DFT results

| crystal | space group | case | theory | remark | result | experiment |
|---|---|---|---|---|---|---|
| MnRb$_2$Te$_2$ | Ibam | biaxially strained by -1.5% in the (001) plane | PBE | - | magnetic moment 1.00 Bohr magnetons per atom | - |
| SnNaFBr$_2$ | P4/mmm | - | PBE | - | electron effective mass 0.51 m0 | - |
| ordered Ni$_2$Ge$_{0.25}$Si$_{0.75}$ | Pm | -1.2% [001] uniaxial strain | PBE | - | atomic volume 11.3 Å3/atom | - |
| hexagonal trisodium antimonide | P6$_3$/mmc | biaxially strained by +0.8% in the (0001) plane | PBE | - | strain energy 0.699 meV atom⁻¹; direction-averaged in-plane stress σ$_{ip}$ (positive for tension) 0.462 GPa | - |
| W3Mo | P2/m | - | PET-OMAD-S (machine-learned potential) | - | formation energy 0.00 eV/atom | - |
| Zn$_2$Nb | Fd$\bar{3}$m | - | MS2 | - | formation energy -0.22 eV/atom | - |
| Be2Ta | Fd-3m | at 12 GPa | r²SCAN | - | calculated bandgap energy 0.00 eV | - |
| B1 lithium chloride | - | - | LDA | - | atomic volume 15.5 Å3/atom | volume = 17.00 Å³/atom (diffraction) |
| cubic titanium disulphide | - | - | r²SCAN | - | bulk modulus K 54 GPa | TiS2 (P-3m1): bulk modulus = 45.9 GPa |
| B2 MgAg | Pm-3m | - | PBEsol | - | atomic volume 17.7 Å3/atom | volume = 17.64 Å³/atom (diffraction) |
| NbAu$_3$Se$_4$ | P$\bar{4}$3m | - | r²SCAN | - | orientationally averaged effective hole mass (harmonic average) 0.431 m0; G$_{VRH}$ 17.28 GPa; E$_{VRH}$ 44.28 GPa; C$_{11}$ 66.91 GPa; C$_{12}$ 17.19 GPa | - |
| natisite-type TiLi$_2$GeO$_5$ | - | - | PET-OMat-S (machine-learned potential) | - | atomic volume 11.2 Å3/atom | - |
| elemental manganese | Fm$\bar{3}$m | - | r²SCAN | doubtful: it includes the strain energy of another functional's geometry | total-energy difference E − E_P4132 28.38 meV atom⁻¹ | - |
| TiSSe | P6$_3$mc | - | PBE+D3(BJ) | - | atomic volume 19.7 Å3/atom | - |
| La2MnAlO6 | R-3 | on the lattice of La2MnFeO6 | PBE | - | mean nearest-neighbour distance 2.048 Å; mean distance d$_{avg}$ of the 6 nearest atoms from the Al site 1.936 Å | - |
| nickel | Im$\bar{3}$m | - | EAM (force field) | - | ΔE vs. FCC 48.17 meV atom⁻¹ | - |
| Mo$_2$WTaN$_2$ | P2$_1$/m | -1.5% [100] uniaxial strain | PBEsol | - | longest W bond length in the first coordination shell 2.219 Å; mean lateral strain ε$_{lat}$ 0.498 % | - |
| LiY$_6$In | P$\bar{6}$m2 | with the lattice vectors of CaY$_6$Li | r²SCAN | - | density of states within about 0.2 eV of the Fermi energy 1.367 states/eV per atom | - |
| ReMoS$_3$Te | P3m1 | biaxially strained by -1% in the (0001) plane | PBE+D3(BJ) | - | density of states within about 0.2 eV of the Fermi energy 0.317 states/eV per atom; strain energy 2.806 meV atom⁻¹; direction-averaged in-plane stress σ$_{ip}$ (positive for tension) -2.493 GPa | - |
| defect chalcopyrite zinc indium selenide | - | biaxially strained by +2% in the (001) plane | PBEsol | - | min. optical phonon freq. at Γ (imag. as negative) 65.66 cm⁻¹ | - |
| ordered ZnS$_{0.5}$Se$_{0.5}$ | P3m1 | biaxially strained by +1% in the (0001) plane | PBEsol | - | calculated bandgap energy 1.39 eV | - |
| CsCl-type LaAg | Pm$\bar{3}$m | - | PBE | - | atomic volume 28.1 Å3/atom | volume = 26.58 Å³/atom (diffraction) |
| Al3B3N4Sb2 | Amm2 | - | PBE+D3(BJ) | - | formation energy -0.10 eV/atom | - |
| silicon(IV) oxide | P6$_2$22 | biaxially strained by +2% in the (11$\bar{2}$0) plane | LDA | doubtful | orientationally averaged effective hole mass (harmonic average) 2.470 m0 | - |
| ordered TiSi$_{0.5}$Ge$_{0.5}$ | P$\bar{6}$m2 | biaxially strained by -1.6% in the (0001) plane | LDA | - | Fermi-surface average of v$_F$ 2.828 10⁵ m/s; direction-averaged in-plane stress σ$_{ip}$ (positive for tension) -1.330 GPa | - |
| GaB$_4$N$_3$As$_2$ | R3m | - | GFN1-xTB (tight binding) | - | atomic volume 10.2 Å3/atom | - |
| FeSrBaH$_6$ | F$\bar{4}$3m | - | SevenNet-0 (machine-learned potential) | - | min. optical phonon freq. at Γ (imag. as negative) 85.63 cm⁻¹ | - |
| NbTaSc$_2$O$_8$ | I$\bar{4}$ | - | vdW-DF2 | - | calculated bandgap energy 3.32 eV | - |
| LaSiGeTaO8 | I-4m2 | -0.75% biaxial strain in the (100) plane | AM05 | doubtful | orientationally averaged effective hole mass (harmonic average) 0.949 m0 | - |
| columbium carbide | P6$_3$/mmc | - | PBEsol | - | density of states within about 0.2 eV of the Fermi energy 0.456 states/eV per atom; Fermi-surface average of v$_F$ 5.881 10⁵ m/s | - |
| NiAs-type niobium(II) sulfide | P6$_3$/mmc | - | SCAN | - | calculated bandgap energy 0.00 eV | - |
| hafnium(IV) telluride | P$\bar{3}$m1 | - | LDA | - | density of states within about 0.2 eV of the Fermi energy 0.307 states/eV per atom; Fermi-surface average of v$_F$ 5.147 10⁵ m/s | - |